## rutile GeO2 [P42/mnm], -2.4% biaxial strain in the (001) plane
rigid-ion Morse (force field) results
volume: 9 A^3/atom
expt.: unstrained GeO2 (P42/mnm): volume = 9.22 Å³/atom (diffraction)

## AsRbSn [P6$_{3}$mc]
LDA results
hole effective mass m$_{h}$* harmonically averaged over directions: 0.216 m0
Voigt–Reuss–Hill shear modulus: 18.98 GPa
polycrystalline Young's modulus (Hill): 47.29 GPa
elastic tensor component C$_{11}$: 59.19 GPa
elastic tensor component C$_{12}$: 20.27 GPa

## ClTl [Fm-3m], fixed CsCl cell
GGA-PBE results
elastic tensor component C$_{11}$: 2.09 GPa
elastic tensor component C$_{12}$: 3.95 GPa
elastic tensor component C$_{44}$: 5.62 GPa

## Al$_{3}$P$_{2}$Sb [I-4m2], biaxially strained by +1.6% in the (001) plane
GLLB-SC results
m$_{e}$*: 0.37 m0

## NaSbF6 [Fm-3m], +3% uniaxial strain along [111], other dimensions held
TPSS results
m$_{e}$*: 0.99 m0

## AgI [F-43m]
GGA-PBE results
aggregate compressional wave velocity V$_{P}$: 2.532 km s⁻¹
polycrystalline shear wave velocity: 1.068 km s⁻¹
elastic-constant Debye temperature T$_{D}$: 108.2 K
expt.: longitudinal speed of sound = 2.28 km/s (B3, polycrystal), transverse speed of sound = 0.86 km/s (B3, polycrystal), Debye temperature = 134 K (zincblende)

## AsB$_{2}$Sb [P-4m2]
PBE+D4 results
lowest Γ-point phonon frequency excluding acoustic modes (imaginary reported as negative): 153.9 1/cm

## CMoNTa [P3m1]
SevenNet-l3i5 (machine-learned potential) results
volume: 11 A^3/atom

## Cd$_{2}$S$_{3}$Zn [Imm2]
Stillinger-Weber (force field) results
volume: 23 A^3/atom

## cubic spinel O$_{4}$SiZn$_{2}$
GGA-PBEsol results
volume: 10 A^3/atom
expt.: O4SiZn2 (R-3): volume = 12.52 Å³/atom (diffraction)

## tetragonal O$_{3}$PbTi
PBE+U results
volume: 13 A^3/atom
expt.: volume = 12.67 Å³/atom (158 K, diffraction)

## HgS$_{3}$Zn$_{2}$ [P3m1]
GGA-PBEsol results
elastic tensor component C$_{13}$: 48.62 GPa
elastic tensor component C$_{33}$: 131.7 GPa
elastic tensor component C$_{44}$: 23.14 GPa
Poisson's ratio (Voigt–Reuss–Hill average): 0.337
aggregate compressional wave velocity V$_{P}$: 4.325 km s⁻¹
polycrystalline shear wave velocity: 2.144 km s⁻¹

## AsGa, pressurized to 3 GPa
GGA-PBEsol results
volume: 22 A^3/atom
expt.: AsGa (F-43m) at ambient pressure: volume = 22.59 Å³/atom (diffraction)

## BGaPSb [P3m1]
HSEsol results
calculated E$_{g}$: 1.3 eV

## hexagonal La$_{2}$O$_{3}$, [11-20] axis strained uniaxially by +1%
GGA-PBEsol results
remark: without LO-TO splitting
highest Γ-point phonon frequency: 439 1/cm
expt.: unstrained La2O3 (P-3m1): highest zone-centre phonon = 408 cm⁻¹ (single crystal, Raman spectroscopy)

## zircon LuO$_{4}$V
GGA-PBE results
calculated E$_{g}$: 3.0 eV
expt.: band gap = 3.8 eV (single crystal)

## Sc2GaN3 [I4/mmm], -1.5% uniaxial strain along [001]
GGA-PBEsol results
mean strain normal to the load axis: 0.443 %

## Ruddlesden-Popper Ba2SnO4 [I4/mmm]
r²SCAN results
lattice constant a: 4.161 Å
unit cell dimension c: 13.32 Å
mass per unit volume: 6.586 g cm⁻³
mean nearest-neighbour (NN) spacing: 2.236 Å
expt.: a = 4.14, c = 13.295 Å (K2MgF4 type); Ba2SnO4 (I4/mmm): density = 6.4 g/cm³ (nanostructure, experimental, nanocrystalline powder, hydrostatic in toluene)

## α-quartz SiO2 [P3121], +2.4% biaxial strain in the (0001) plane, other dimensions held
HSE06@PBE results
calculated lowest direct bandgap: 7.846 eV
expt.: unstrained SiO2 (P42/mnm): optical gap = 8.75 eV (single crystal, 290 K, optical absorption threshold)

## BrLiO$_{3}$ [R3m]
GGA-PBE results
calculated lowest direct bandgap: 3.821 eV

## B2 CaPd
GGA-PBEsol results
electron-phonon coupling constant λ: 0.142
electron mean free path at 300 K: 21.37 nm

## Al$_{2}$InSb$_{3}$ [I-4m2]
SCAN results
m$_{e}$*: 0.06 m0

## rock-salt NaBr [Fm-3m]
GGA-PBE results
Voigt–Reuss–Hill shear modulus: 11.29 GPa
polycrystalline Young's modulus (Hill): 28.41 GPa
elastic tensor component C$_{11}$: 38.79 GPa
elastic tensor component C$_{12}$: 9.93 GPa
elastic tensor component C$_{44}$: 9.58 GPa
highest Gamma-point phonon wavenumber of the calculated cell: 137.4 1/cm
expt.: shear modulus = 11.4 GPa, Young's modulus = 29 GPa, C11 = 40 GPa (cubic, single crystal, 298 K), C12 = 10.13 GPa (single crystal, 298 K), C44 = 9.9 GPa (NaCl type, single crystal, 298 K)

## O$_{6}$PbTa$_{2}$ [P-31m]
PET-OMAD-S (machine-learned potential) results
Voigt–Reuss–Hill shear modulus: 41.90 GPa
polycrystalline Young's modulus (Hill): 110.0 GPa
elastic tensor component C$_{11}$: 227.3 GPa
elastic tensor component C$_{12}$: 120.7 GPa
elastic tensor component C$_{13}$: 56.66 GPa
elastic tensor component C$_{33}$: 91.05 GPa